Simulation summary

At the PET-MAD-S 1.6 (machine-learned potential) level, Rb₂AuCl (R3̄m) shows a polycrystalline shear modulus in the Voigt-Reuss-Hill approximation of 7.24 GPa, a Young's modulus (Voigt–Reuss–Hill average) of 18.34 GPa, a C11 of 21.79 GPa, a C12 of 6.06 GPa, a C13 of 10.64 GPa and a C33 of 19.81 GPa.

At the SevenNet-l3i5 (machine-learned potential) level, Au8Cu6InGa (Cmmm) (remark: doubtful: it relaxed to a cell whose proportions differ from the given one's by over 8%) shows a bulk elastic modulus of 124 GPa.

According to HSE06, substitutional Te on the S site (TeS) in Rb₂Zn₃S₄ (Ibam) (1 in 16) has a calculated maximum bandgap in the neighbourhood of the Fermi energy of 3.524 eV and a calculated energy gap between occupied and unoccupied states of 3.524 eV.

At the r2SCAN level, L10 AuCu (P4/mmm) shows an average DOS within approximately ±0.4 eV of the Fermi level of 0.291 states/eV per atom.

At the PBEsol level, KNaRu₂O₆ (C2/c) (remark: not the ground state) shows a calculated energy gap between occupied and unoccupied states of 0.173 eV.

According to r²SCAN+D3(BJ), Au₂SnSb₂ (R3̄m) has an average DOS within approximately ±0.2 eV of the Fermi level of 0.440 states/eV per atom.

According to PBEsol, Mn₂TiS₄(110) surface (C2/m) (9.4 Å film) has a mean nearest-neighbor separation of 2.273 angstrom, a slab thickness d between the centres of the outermost atoms of 8.708 angstrom and a shortest interatomic distance of 2.205 angstrom.

According to r2SCAN, O substituting for N in Ti4MoC4N (R-3m) (1 in 4) has an energy of substitution of -1.79 eV.

At the PBEsol level, Mg₂GaGe (P2₁/m) shows an enthalpy of formation of -0.18 eV per atom.

At the PBEsol level, Au₆CuAl₂ (Fmmm) shows a lowest zone-center optical phonon frequency (negative if imaginary) of 44.52 cm^-1.

At the GAM level, substitutional Mg on the Ti site (MgTi) in tetragonal SrTiO₃ (1 in 8) shows a calculated maximum bandgap in the neighbourhood of the Fermi energy of 1.758 eV and a calculated energy gap between occupied and unoccupied states of 0.000 eV. As measured, undoped SrTiO3 (I4/mcm) has a band gap of 3.2 eV (single crystal, 4.2 K, spectroscopic ellipsometry).

At the r2SCAN level, neutral interstitial N (Nᵢ) in LaZrN₂ (R3̄m) (28-atom cell) (remark: doubtful: the result may have an error that comes from the set-up or the analysis) shows a maximum host-atom displacement of 0.743 angstrom.